DFT results

1. PbSe2 (Pbcn, no. 60): r²SCAN onset of strong absorption (10 per μm) 1.271 eV, reflectance at 589 nm 35.89 %, refractive index at 589 nm 3.620, refractive index at 193 nm 0.982, extinction coefficient at 193 nm 1.834
2. BaZrTiO5 (C2/c, no. 15), on the lattice of BaZrGeO5: N12-SX onset of strong absorption (10 per μm) 5.923 eV, reflectance at 589 nm 10.71 %, refractive index at 589 nm 1.973, extinction coefficient at 589 nm 0.000, refractive index at 193 nm 2.816, extinction coefficient at 193 nm 0.649
3. In4AlP3As2 (Imm2, no. 44): revTPSS onset of strong absorption (10 per μm) 2.073 eV, reflectance at 589 nm 37.14 %, refractive index at 589 nm 4.055, extinction coefficient at 589 nm 0.499, refractive index at 193 nm 1.228, extinction coefficient at 193 nm 2.501
4. CsBaP (F-43m, no. 216): WC onset of strong absorption (10 per μm) 1.643 eV, reflectance at 589 nm 33.77 %, refractive index at 589 nm 3.301, extinction coefficient at 589 nm 1.198, refractive index at 193 nm 0.908, extinction coefficient at 193 nm 1.201
5. NaBrF2 (R-3m), -2.4% biaxial strain in the (0001) plane: HSE06 onset of strong absorption (10 per μm) 6.692 eV, reflectance at 589 nm 4.887 %, refractive index at 589 nm 1.568, extinction coefficient at 589 nm 0.000, refractive index at 193 nm 1.997, extinction coefficient at 193 nm 0.035
6. InSbSeTe2 (R3m, no. 160), at 2 GPa: r2SCAN+D3(BJ) onset of strong absorption (10 per μm) 1.283 eV, reflectance at 589 nm 49.28 %, refractive index at 589 nm 4.196, extinction coefficient at 589 nm 2.468, refractive index at 193 nm 1.209, extinction coefficient at 193 nm 1.675
7. Fr2KGaCl6 (Fm-3m, no. 225): HSE06 onset of strong absorption (10 per μm) 5.840 eV, reflectance at 589 nm 6.601 %, refractive index at 589 nm 1.692, extinction coefficient at 589 nm 0.000, refractive index at 193 nm 1.783, extinction coefficient at 193 nm 0.070
8. Pb2SnZnS4 (Pm): HSE06 onset of strong absorption (10 per μm) 2.703 eV, reflectance at 589 nm 23.44 %, refractive index at 589 nm 2.877, extinction coefficient at 589 nm 0.000, refractive index at 193 nm 1.765, extinction coefficient at 193 nm 1.978
9. Li4CdN2 (C2/m), -1.2% biaxial strain in the (0001) plane: GGA-PBEsol onset of strong absorption (10 per μm) 1.946 eV, reflectance at 589 nm 32.50 %, refractive index at 589 nm 3.491, refractive index at 193 nm 1.536, extinction coefficient at 193 nm 1.240
10. TiSeS4 (P2/m): TASK onset of strong absorption (10 per μm) 1.289 eV, reflectance at 589 nm 41.89 %, refractive index at 589 nm 2.578, extinction coefficient at 589 nm 2.223, refractive index at 193 nm 1.107, extinction coefficient at 193 nm 2.299
11. MgGa2SnN4 (Fmm2, no. 42): r2SCANh onset of strong absorption (10 per μm) 3.454 eV, reflectance at 589 nm 17.38 %, refractive index at 589 nm 2.430, extinction coefficient at 589 nm 0.001, refractive index at 193 nm 2.598, extinction coefficient at 193 nm 0.952
12. Cu2GeSSe2 (Cmc2_1, no. 36): rVV10 onset of strong absorption (10 per μm) 0.940 eV, reflectance at 589 nm 34.83 %, refractive index at 589 nm 3.150, extinction coefficient at 589 nm 1.452, refractive index at 193 nm 2.281, extinction coefficient at 193 nm 1.832
13. In2AlGaSe4 (P1): HSE06 onset of strong absorption (10 per μm) 1.582 eV, reflectance at 589 nm 33.98 %, refractive index at 589 nm 3.690, extinction coefficient at 589 nm 0.599, refractive index at 193 nm 1.596, extinction coefficient at 193 nm 2.199
14. Pb5ZnS3Te3 (P3m1): HSE06 onset of strong absorption (10 per μm) 1.851 eV, reflectance at 589 nm 48.08 %, refractive index at 589 nm 5.321, extinction coefficient at 589 nm 1.021, refractive index at 193 nm 1.195, extinction coefficient at 193 nm 1.852
15. Mg2CdO3 (P2/m): B1WC onset of strong absorption (10 per μm) 4.370 eV, reflectance at 589 nm 9.446 %, refractive index at 589 nm 1.887, extinction coefficient at 589 nm 0.000, refractive index at 193 nm 2.109, extinction coefficient at 193 nm 0.492
16. RbAgSiCl6 (P312): GGA-PBEsol onset of strong absorption (10 per μm) 4.885 eV, reflectance at 589 nm 8.961 %, refractive index at 589 nm 1.855, extinction coefficient at 589 nm 0.000, refractive index at 193 nm 2.334, extinction coefficient at 193 nm 0.346
17. YLuH2O2S2 (Pm, no. 6), +2.4% biaxial strain in the (001) plane, other dimensions held: DSH onset of strong absorption (10 per μm) 5.411 eV, reflectance at 589 nm 12.22 %, refractive index at 589 nm 2.075, extinction coefficient at 589 nm 0.000, refractive index at 193 nm 2.878, extinction coefficient at 193 nm 0.824
18. Mg2HgBeTe4 (P3m1, no. 156): r²SCAN onset of strong absorption (10 per μm) 2.528 eV, reflectance at 589 nm 24.11 %, refractive index at 589 nm 2.911, extinction coefficient at 589 nm 0.217, refractive index at 193 nm 1.694, extinction coefficient at 193 nm 2.360
19. pyrite-type TiO2 (Pa-3, no. 205): HSE06 onset of strong absorption (10 per μm) 3.646 eV, reflectance at 589 nm 22.95 %, refractive index at 589 nm 2.839, extinction coefficient at 589 nm 0.000, refractive index at 193 nm 1.998, extinction coefficient at 193 nm 1.210; vs experimental value: TiO2 (phase not stated): refractive index = 2.9 (at 488 nm, 298 K)
20. PtC2O4 (P2_1/c, no. 14): r2SCANh onset of strong absorption (10 per μm) 2.644 eV, reflectance at 589 nm 14.54 %, refractive index at 589 nm 2.233, extinction coefficient at 589 nm 0.000, refractive index at 193 nm 1.970, extinction coefficient at 193 nm 0.368
21. KSrAs (P4/nmm, no. 129): LAK onset of strong absorption (10 per μm) 2.369 eV, reflectance at 589 nm 24.73 %, refractive index at 589 nm 2.956, extinction coefficient at 589 nm 0.242, refractive index at 193 nm 0.731, extinction coefficient at 193 nm 1.104
22. BaSc2Te4O12 (P-1, no. 2), -2.4% uniaxial strain along [100]: HSE06 onset of strong absorption (10 per μm) 5.100 eV, reflectance at 589 nm 10.30 %, refractive index at 589 nm 1.945, extinction coefficient at 589 nm 0.000, refractive index at 193 nm 2.432, extinction coefficient at 193 nm 0.838
23. SrO (P63/mmc), -1% biaxial strain in the (11-20) plane: HSE06 onset of strong absorption (10 per μm) 5.322 eV, reflectance at 589 nm 9.030 %, refractive index at 589 nm 1.859, extinction coefficient at 589 nm 0.000, refractive index at 193 nm 2.241, extinction coefficient at 193 nm 0.325; vs experimental value: unstrained SrO (rock-salt, Fm-3m): refractive index = 1.856 (at 656 nm)
24. Y2ZnSnO6 (C2/m, no. 12), at 7.5 GPa: GGA-PBEsol onset of strong absorption (10 per μm) 4.594 eV, reflectance at 589 nm 14.47 %, refractive index at 589 nm 2.228, extinction coefficient at 589 nm 0.000, refractive index at 193 nm 2.710, extinction coefficient at 193 nm 1.008
25. Sr2AgO2Cl (R-3m, no. 166): HSE06 onset of strong absorption (10 per μm) 4.491 eV, reflectance at 589 nm 9.563 %, refractive index at 589 nm 1.895, extinction coefficient at 589 nm 0.000, refractive index at 193 nm 1.444, extinction coefficient at 193 nm 0.987
26. CaZrPb2O6 (F-43m, no. 216), on the lattice of CaTiPb2O6: revM11 onset of strong absorption (10 per μm) 10.32 eV, reflectance at 589 nm 8.487 %, refractive index at 589 nm 1.822, extinction coefficient at 589 nm 0.000, refractive index at 193 nm 1.965, extinction coefficient at 193 nm 0.000
27. Ba5Sb2OSe (P4/mmm, no. 123), on the lattice of Ba5Bi2OSe: TPSSh onset of strong absorption (10 per μm) 1.964 eV, reflectance at 589 nm 28.75 %, refractive index at 589 nm 3.173, extinction coefficient at 589 nm 0.630, refractive index at 193 nm 1.510, extinction coefficient at 193 nm 1.710
28. FeSi-type RuGe, -0.75% uniaxial strain along [001]: r²SCAN onset of strong absorption (10 per μm) 0.786 eV, reflectance at 589 nm 53.99 %, refractive index at 589 nm 5.109, extinction coefficient at 589 nm 2.665, refractive index at 193 nm 2.583, extinction coefficient at 193 nm 2.633
29. ZnTe (P4_2/mnm, no. 136), +4.5% shear strain between [110] and [001]: PBEsol+U onset of strong absorption (10 per μm) 2.679 eV, reflectance at 589 nm 29.48 %, refractive index at 589 nm 3.356, extinction coefficient at 589 nm 0.246, refractive index at 193 nm 1.283, extinction coefficient at 193 nm 2.419; vs experimental value: unstrained ZnTe (zincblende, F-43m): refractive index = 3.06 (single crystal, at 589 nm, 298 K)
30. α-CO, -1.2% uniaxial strain along [001]: HSE06+D3 onset of strong absorption (10 per μm) 8.051 eV, reflectance at 589 nm 2.059 %, refractive index at 589 nm 1.335, extinction coefficient at 589 nm 0.000, refractive index at 193 nm 1.449, extinction coefficient at 193 nm 0.000; vs experimental value: CO (P213): refractive index = 1.3 (film, at 632.8 nm, 20 K, laser interferometry)
31. MgSc2SnO6 (P-3m1, no. 164): evGW0@r2SCAN onset of strong absorption (10 per μm) 5.635 eV, reflectance at 589 nm 10.05 %, refractive index at 589 nm 1.928, extinction coefficient at 589 nm 0.000, refractive index at 193 nm 2.216, extinction coefficient at 193 nm 0.314
32. KNbO3 (Pm-3m), +0.5% uniaxial strain along [001]: GGA-PBEsol onset of strong absorption (10 per μm) 2.398 eV, reflectance at 589 nm 24.32 %, refractive index at 589 nm 2.945, extinction coefficient at 589 nm 0.029, refractive index at 193 nm 1.777; vs experimental value: unstrained KNbO3 (Amm2): refractive index = 2.33 (at 633 nm)